CdZnO2 in Pmc21; r²SCAN; K_0: 94 GPa
tetragonal TlYTe4 in P4/mcc, tetragonal; r²SCAN+rVV10; K_0: 40 GPa
orthorhombic Tb7HfS12 in Pnnm, orthorhombic; r²SCAN+rVV10; K_0: 88 GPa
tetragonal LiZnGeTaN4 in I-4, tetragonal; r²SCAN; K_0: 138 GPa
orthorhombic GeTe in Cmc2_1, orthorhombic; r²SCAN+D4; K_0: 24 GPa [experiment: GeTe (R3m): bulk modulus = 36.7 GPa (resonant ultrasound spectroscopy at room temperature)]
CaSnWO6 in P312; r²SCAN; K_0: 106 GPa
Y5AsTe4 in I4/mmm; r²SCAN+rVV10; K_0: 67 GPa
perovskite DyCoO3; r²SCAN+U; K_0: 224 GPa